First-principles data

With DFT-r2SCAN, we obtain for SrGeCl6 (Fm-3m, cubic) a Hill-averaged shear modulus GH of 8.95 GPa, a VRH Young's modulus of 24.04 GPa, a C11 of 65.36 GPa, a C12 of 5.55 GPa and a C44 of 2.74 GPa. With optB88-vdW, we obtain for NiPbCl6 (R-3) a bulk modulus of 34 GPa. Calculations on SnPtU (P-62m, hexagonal) with DFT-PBEsol yield an electronic DOS in a window of about ±0.2 eV centered on the Fermi energy of 2.411 states/eV per atom, a spin polarisation of the electronic states near the Fermi level of 72.35 % and a highest spin moment of any atom of 2.200 μ_B. Calculations on 3C-silicon carbide (F-43m, cubic) (biaxially strained by +2% in the (111) plane) with DFT-PBEsol (remark: without LO-TO splitting) yield a highest phonon wavenumber at q = 0 (without LO–TO splitting) of 778 1/cm. As measured, unstrained SiC (3C (zinc blende), F-43m) has a highest zone-centre phonon of 797.5 cm⁻¹ (292 K, FTIR reflectance). With DFT-PBEsol, we obtain for Ti2In (Cmcm) a formation energy of -0.18 eV per atom. Calculations on YTeF (P6_3/mmc, hexagonal) (+1.2% [11-20] uniaxial strain) with DFT-PBEsol yield a theoretical electronic band gap of 0.29 eV. With rev-vdW-DF2, we obtain for SbCl5 (P63/mmc) (at 1 GPa) a hole conductivity effective mass (directional harmonic mean) of 3.310 m0. Calculations on ψ-In2Au3 with DFT-r2SCAN yield an average volume per atom of 21.3 A^3/atom. With DFT-r2SCAN, we obtain for RhCo3Ir2 (Pmm2, orthorhombic) a unit-cell edge length a of 2.656 Å, a lattice parameter b of 3.654 Å, a cell parameter along the c axis of 7.881 Å, a D_calc of 14.42 g/cm³ and a mean nearest-neighbour (NN) spacing of 2.553 Å. With DFT-HSE06, we obtain for CrLi2NaO4 (I-42m, tetragonal) (P = 5 GPa) a highest spin moment of any atom of 0.982 μ_B. Calculations on Mn2CuCd (F-43m) with PET-OMat-S (machine-learned potential) yield a formation energy of 0.32 eV per atom. Calculations on Mg2SiGeP2As2 (P1, triclinic) (ordering with P1 symmetry, 58% of pairs unlike) with MS1 (remark: doubtful: it includes the strain energy of another functional's geometry) yield an E − E(C2 order, 67% unlike pairs) of -0.704 meV per atom. Calculations on GeSi11 (P31m) with PET-OMAD-S (machine-learned potential) yield a Hill-averaged shear modulus GH of 48.68 GPa, a VRH Young's modulus of 122.3 GPa, a C11 of 152.0 GPa, a C12 of 55.01 GPa, a C13 of 37.88 GPa and a C33 of 185.9 GPa. With DFT-HSE06, we obtain for Al3In3As4P2 (Cm, monoclinic) (P = 2 GPa) a theoretical Eg (direct) of 1.810 eV. Calculations on Na3LaS3 (R-3, rhombohedral) with DFT-PBEsol yield an average volume per atom of 25.2 A^3/atom. With DFT-r2SCAN, we obtain for Ca4Ag3Ge (R-3m) (-0.8% uniaxial strain along [11-20]) a cell parameter along the c axis of 25.69 Å, a D_calc of 4.710 g/cm³, a mean nearest-neighbour (NN) spacing of 3.114 Å, a shortest center-to-vertex distance in the Ge coordination polyhedron of 3.128 Å, a longest Ge bond length in the first coordination shell of 3.148 Å and a strain averaged over the two transverse directions of 0.214 %. Calculations on AlSrB2O6 (R-3, rhombohedral) (P = 2 GPa) with MN12-L yield an electronic DOS in a window of about ±0.2 eV centered on the Fermi energy of 0.761 states/eV per atom. Calculations on CuSbN2 (I-42d, tetragonal) with PET-OMAD-S (machine-learned potential) yield an average volume per atom of 13.1 A^3/atom. Calculations on MgAg2SiS2Se2 (C2, monoclinic) with vdW-DF3-opt2 (remark: doubtful: it includes the strain energy of another functional's geometry) yield a formation energy of -0.60 eV per atom. Calculations on Al2Ni5Ti3 (P4/mmm, tetragonal) with SevenNet-0 (machine-learned potential) yield a C44 of 42.33 GPa and a ν (Hill average) of 0.442. With HSEsol+SOC, we obtain for Sc2SiSe (R-3m, rhombohedral) an average volume per atom of 20.0 A^3/atom. With evGW0@r²SCAN, we obtain for Ga2TeS (R3m, rhombohedral) (-1% [1-100] uniaxial strain) a theoretical Eg (direct) of 1.774 eV. Calculations on BZO (BaZrO3) (I4/mcm, tetragonal) with MACE-MPA-0+D3(BJ) (machine-learned potential) yield an average volume per atom of 15.2 A^3/atom. Experiment gives BaZrO3 (Pm-3m) a volume of 14.73 Å³/atom (diffraction). Calculations on hexagonal zirconium ruthenium phosphide (biaxially strained by -1% in the (11-20) plane) with LAK (remark: doubtful: the average over energy may be far from the value at the Fermi level itself, and can even change the other way) yield an electronic DOS in a window of about ±0.2 eV centered on the Fermi energy of 0.585 states/eV per atom. Calculations on Ir2Nb5Ta (P-4m2, tetragonal) with DFT-r2SCAN yield a formation energy of -0.51 eV per atom. Calculations on Al2ZnCo (Cmcm, orthorhombic) with DFT-PBEsol yield a formation energy of -0.25 eV per atom. With DFT-PBEsol, we obtain for CuAgCs2Te2 (P-6m2, hexagonal) (remark: without LO-TO splitting) a highest phonon wavenumber at q = 0 (without LO–TO splitting) of 171 1/cm. Calculations on WGeO4 (Pnna, orthorhombic) (biaxially strained by -2% in the (001) plane) with DFT-PBEsol yield a hole conductivity effective mass (directional harmonic mean) of 2.679 m0, an E(ε) − E(0) of 6.190 meV per atom and an avg. in-plane stress (+ = tension) of -3.671 GPa. Calculations on Cu4AgDy (F-43m, cubic) (in the unit cell of UAgCu4) with DFT-r2SCAN yield an electronic DOS in a window of about ±0.2 eV centered on the Fermi energy of 1.416 states/eV per atom, a spin polarisation of the electronic states near the Fermi level of -58.80 % and a highest spin moment of any atom of 4.749 μ_B. With DFT-HSE06, we obtain for φ-AgIn2 (I4/mcm) (+0.5% uniaxial strain along [110]) an average volume per atom of 22.7 A^3/atom. Measurements on unstrained AgIn2 (I4/mcm) find a volume of 22.17 Å³/atom (diffraction). With DFT-PBEsol, we obtain for Zn2K3F7 (I4/mmm, tetragonal) a median of the optical transition energies of 13.93 eV. With BLYP, we obtain for AgFeClBr3 (P1) a highest spin moment of any atom of 3.620 μ_B.